First-principles data

CClP (I4mm, no. 107), at 1.5 GPa by HSE06+D3 -> length of lattice vector a 4.989 Å, lattice parameter c 6.585 Å, ρ_calc 1.589 g/cc, average nearest-neighbor distance 1.560 Å, mean distance between the P site and its first-shell neighbors 1.533 Å
tin sulfide SnS (P21/m, no. 11) by rev-vdW-DF2 -> bulk modulus B 36 GPa [expt.: SnS (alpha): bulk modulus 36.6 GPa]
Mg2Se4Si (P-3m1, no. 164) by PBEsol (remark: doubtful) -> static dielectric constant κ 12.1
Ni-Pd-Al compound Ni5PdAl2 (I4/mmm, no. 139) by PET-OMat-S (machine-learned potential) -> bulk modulus B 179 GPa
B1 CCr, -1% biaxial strain in the (001) plane by WC (remark: doubtful) -> net magnetic moment μ 0.27 μB/atom
ClH3K2Pd (Amm2, no. 38) by PBEsol -> calculated minimum direct band gap 2.238 eV
scandium lead niobium oxide ScPb2NbO6 (P4/mmm, no. 123) by TPSS -> calculated minimum direct band gap 1.465 eV [expt.: ScPb2NbO6 (alloy, Pm-3m): band gap 3.2 eV (optical absorption edge)]
Hf3Sn (Cmcm) by HSE06 -> density of states within about 0.2 eV of the Fermi energy 0.541 states/eV per atom
potassium sulfide KS3 (C2, no. 5) by B1WC -> calculated minimum direct band gap 2.780 eV
NbZr2Ru4Ge2Si2 (Immm) by HISS -> atomic volume 15.4 A^3/atom
scandium carbide Sc2C (P-3m1, no. 164) by rMS-RPBEl -> atomic volume 18.6 A^3/atom
BiO6SbSr2 (R-3, no. 148), at 12 GPa by PBEsol+D3 -> average electron effective mass 0.50 mₑ
Nb2WReS8 (Pmm2) by N12 -> density of states within about 0.4 eV of the Fermi energy 0.485 states/eV per atom
B2GaLuO6 (R-3, no. 148), +3% biaxial strain in the (0001) plane by r2SCAN -> m_h* (harmonic average over directions) 2.139 mₑ, ⟨σ_∥⟩ (tension positive) 11.20 GPa
sodium beryllium arsenide NaBeAs (P63/mmc, no. 194), -1% biaxial strain in the (10-10) plane by r2SCAN -> elastic strain energy 1.376 meV per atom, ⟨σ_∥⟩ (tension positive) -1.206 GPa
C6H16CoN10O8 (P-1, no. 2) by HSE06+D3 -> largest atomic spin magnetic moment 2.755 μ_B
Ag-Cu-Pt compound Ag3Cu3Pt (Cmcm, no. 63), +1% biaxial strain in the (100) plane by LDA (VWN) -> density of states within about 0.4 eV of the Fermi energy 0.310 states/eV per atom
zirconium platinum nickel germanide Zr3Pt2NiGe3 (P3m1, no. 156), +1% biaxial strain in the (11-20) plane by r2SCAN+SOC (remark: doubtful) -> average electron effective mass 1.21 mₑ
scandium cobalt boride ScCo3B2 (P6/mmm, no. 191) by PBEsol -> atomic volume 9.9 A^3/atom [expt.: volume 10.23 Å³/atom (diffraction)]
TaTi2SiC4 (P3m1), -4.5% biaxial strain in the (10-10) plane, other dimensions held by r2SCAN -> average nearest-neighbor distance 1.921 Å, shortest C–neighbor distance in the first coordination shell 1.824 Å, longest C bond length in the first coordination shell 2.070 Å
HfAuGeSi (P4/nmm) by LDA (remark: doubtful: it includes the strain energy of another functional's geometry) -> enthalpy of formation -0.41 eV atom⁻¹
Co3GaAl2In (C2/m), -3% biaxial strain in the (001) plane by PBEsol -> atomic volume 13.2 A^3/atom
Ba2CoO6Se (Fm-3m, no. 225) by r2SCAN -> atomic volume 12.6 A^3/atom
SnSi4C5 (P3m1) by PBEsol -> lowest zone-center optical phonon frequency (negative if imaginary) 98.43 cm-1
ordered Hg0.375Mg0.625S0.875Se0.125 (P3m1, no. 156) by HSE06 -> calculated E_g 1.64 eV
WCo2 (C2/m), at 12 GPa by r2SCAN+SOC -> density of states within about 0.2 eV of the Fermi energy 0.968 states/eV per atom
Ti-Al compound Ti5Al3 (Cmmm, no. 65) by PET-OMAD-S (machine-learned potential) -> arithmetic mean of the Voigt and Reuss shear moduli 47.36 GPa, VRH-averaged elastic modulus E 123.3 GPa, Hill-averaged Poisson ratio 0.302, aggregate compressional wave velocity V_P 6.337 km s⁻¹, transverse sound velocity v_t of the polycrystalline aggregate 3.378 km s⁻¹, θ_D from the mean sound velocity 445.7 K
lithium magnesium iron oxide LiMgFeO3 (Imm2, no. 44), -1.5% uniaxial strain along [001] by PBEsol (remark: doubtful: it relaxed to a cell whose proportions differ from the given one's by over 8%) -> atomic volume 8.9 A^3/atom
ZnSc2GeN4 (I-42m) by PBEsol -> arithmetic mean of the Voigt and Reuss shear moduli 48.45 GPa, VRH-averaged elastic modulus E 131.6 GPa, single-crystal elastic constant C11 190.2 GPa, single-crystal elastic constant C12 141.8 GPa, single-crystal elastic constant C13 131.7 GPa
MnBO3 (R-3c) by r2SCAN -> density of states within about 0.2 eV of the Fermi energy 0.231 states/eV per atom, spin polarisation of the electronic states near the Fermi level 100 %, largest atomic spin magnetic moment 3.874 μ_B
ZrSnSe2S2 (P-4), at 1.5 GPa by r2SCAN -> average electron effective mass 0.61 mₑ
strontium iron rhodium arsenide SrFeRhAs2 (C2, no. 5) by HSE06 -> density of states within about 0.4 eV of the Fermi energy 0.299 states/eV per atom